rock-salt HgSe in Fm-3m, started as rocksalt by optB88-vdW → cell volume per atom 24.9 Å³ per atom; vs lab value: HgSe (F-43m): volume 28.07 Å³/atom (diffraction)
CdSbO2F in No. 11 by r2SCAN+D3(BJ) → cell volume per atom 15.3 Å³ per atom
LaGd2SnO (lanthanum gadolinium tin oxide) in No. 123 by PBEsol (remark: not the ground state) → cell volume per atom 22.8 Å³ per atom
Cd3Hg2Se2Te3 in No. 8, -0.8% biaxial strain in the (001) plane by r²SCAN → cell volume per atom 32.5 Å³ per atom